First-principles data

Cs3Co2Fe3O10 (I-42d) by r²SCAN+U → maximum local moment m_max 3.57 μ_B, saturation magnetic polarisation J_s 0.00 T, magnetic energy difference ΔE = E_other − E_FM (lowest-energy other order) -559 meV per magnetic atom
GdNi2Al3 (#191) by r2SCAN meta-GGA → maximum local moment m_max 7.15 μ_B, absolute DOS spin polarization at E_F 21 %
K3Co2O3(PO4) (P1) by DFT (PBE) → maximum local moment m_max 2.20 μ_B, saturation magnetic polarisation J_s 0.00 T, magnetic energy difference ΔE = E_other − E_FM (lowest-energy other order) -249 meV per magnetic atom
Pb2NiIrO6 (#12) by r2SCAN meta-GGA → maximum local moment m_max 1.62 μ_B, saturation magnetic polarisation J_s 0.00 T, absolute DOS spin polarization at E_F 0.0 %, magnetic energy difference ΔE = E_other − E_FM (lowest-energy other order) -36 meV per magnetic atom
Th6Pb2C (#139) by r²SCAN+rVV10 (remark: the magnetic order is undecided) → maximum local moment m_max 0.06 μ_B, saturation magnetic polarisation J_s 0.06 T, absolute DOS spin polarization at E_F 19 %, magnetic energy difference ΔE = E_other − E_FM (lowest-energy other order) 2.7 meV per magnetic atom
K2MnVCl6 (#148) by r²SCAN+U → maximum local moment m_max 4.49 μ_B, saturation magnetic polarisation J_s 0.38 T, magnetic energy difference ΔE = E_other − E_FM (lowest-energy other order) 2 meV per magnetic atom
Co7Ni (#164) by r2SCAN meta-GGA → maximum local moment m_max 1.94 μ_B, saturation magnetic polarisation J_s 1.80 T, absolute DOS spin polarization at E_F 61 %, magnetic energy difference ΔE = E_other − E_FM (lowest-energy other order) 77 meV per magnetic atom
EuMn2P2 (#164) by r2SCAN meta-GGA → maximum local moment m_max 6.69 μ_B, saturation magnetic polarisation J_s 0.00 T, absolute DOS spin polarization at E_F 0.0 %
Sc3Ti2Pt3 (P63/mcm) by r2SCAN meta-GGA → maximum local moment m_max 0.54 μ_B, saturation magnetic polarisation J_s 0.18 T, absolute DOS spin polarization at E_F 6 %
WFeB (#62) by r2SCAN meta-GGA → maximum local moment m_max 2.00 μ_B, saturation magnetic polarisation J_s 0.00 T, absolute DOS spin polarization at E_F 0.0 %, magnetic energy difference ΔE = E_other − E_FM (lowest-energy other order) -64 meV per magnetic atom [observed: ordered moment = 0.8 μB (for Fe, 8 K, neutron powder diffraction)]
ReF6 (C2/c) by r²SCAN+rVV10 (remark: the magnetic order is undecided) → maximum local moment m_max 0.43 μ_B, saturation magnetic polarisation J_s 0.12 T, magnetic energy difference ΔE = E_other − E_FM (lowest-energy other order) 0.0 meV per magnetic atom
Hg3CoO2F6 (#166) by r²SCAN+rVV10 → maximum local moment m_max 0.57 μ_B, saturation magnetic polarisation J_s 0.01 T, absolute DOS spin polarization at E_F 19 %, magnetic energy difference ΔE = E_other − E_FM (lowest-energy other order) -18 meV per magnetic atom
Li2CrMn3As3 (#12) by r2SCAN meta-GGA → maximum local moment m_max 3.99 μ_B, saturation magnetic polarisation J_s 0.00 T, magnetic energy difference ΔE = E_other − E_FM (lowest-energy other order) -422 meV per magnetic atom
Fe2F7 (#139) by r²SCAN+U → maximum local moment m_max 4.09 μ_B, saturation magnetic polarisation J_s 0.00 T, magnetic energy difference ΔE = E_other − E_FM (lowest-energy other order) -157 meV per magnetic atom
FeGaS3 (#8) by r²SCAN+rVV10 → maximum local moment m_max 3.35 μ_B, saturation magnetic polarisation J_s 0.00 T, magnetic energy difference ΔE = E_other − E_FM (lowest-energy other order) -465 meV per magnetic atom
NaMnC4Sb (#63) by r²SCAN+rVV10 → maximum local moment m_max 4.17 μ_B, saturation magnetic polarisation J_s 0.00 T, absolute DOS spin polarization at E_F 0.0 %, magnetic energy difference ΔE = E_other − E_FM (lowest-energy other order) -246 meV per magnetic atom
NiVF7 (#2) by r²SCAN+U → maximum local moment m_max 1.67 μ_B, saturation magnetic polarisation J_s 0.00 T, magnetic energy difference ΔE = E_other − E_FM (lowest-energy other order) -2 meV per magnetic atom
Cr2V3O6 (#12) by r²SCAN+U → maximum local moment m_max 2.39 μ_B, saturation magnetic polarisation J_s 0.00 T, magnetic energy difference ΔE = E_other − E_FM (lowest-energy other order) -226 meV per magnetic atom
IrTcI4Cl2 (C2/m) by r²SCAN+rVV10 → maximum local moment m_max 1.37 μ_B, saturation magnetic polarisation J_s 0.00 T, magnetic energy difference ΔE = E_other − E_FM (lowest-energy other order) -5 meV per magnetic atom
Li2AlMoO4 (#36) by r²SCAN+U → maximum local moment m_max 1.56 μ_B, saturation magnetic polarisation J_s 0.00 T, magnetic energy difference ΔE = E_other − E_FM (lowest-energy other order) -621 meV per magnetic atom
LuMn5Sb6 (#148) by r2SCAN meta-GGA → maximum local moment m_max 4.13 μ_B, saturation magnetic polarisation J_s 0.81 T, absolute DOS spin polarization at E_F 34 %, magnetic energy difference ΔE = E_other − E_FM (lowest-energy other order) 81 meV per magnetic atom
CrVO4-III by DFT (PBE) → maximum local moment m_max 2.24 μ_B, saturation magnetic polarisation J_s 0.00 T, magnetic energy difference ΔE = E_other − E_FM (lowest-energy other order) -32 meV per magnetic atom [observed: ordered moment = 2.1 μB (powder, for Cr, 4.2 K, low-resolution neutron diffraction)]
MgV3O4 (#166) by r²SCAN+U → maximum local moment m_max 2.15 μ_B, saturation magnetic polarisation J_s 0.00 T, magnetic energy difference ΔE = E_other − E_FM (lowest-energy other order) -415 meV per magnetic atom
LiY4RhSi4 (#11) by r2SCAN meta-GGA → maximum local moment m_max 0.13 μ_B, saturation magnetic polarisation J_s 0.04 T, absolute DOS spin polarization at E_F 2 %, magnetic energy difference ΔE = E_other − E_FM (lowest-energy other order) 23 meV per magnetic atom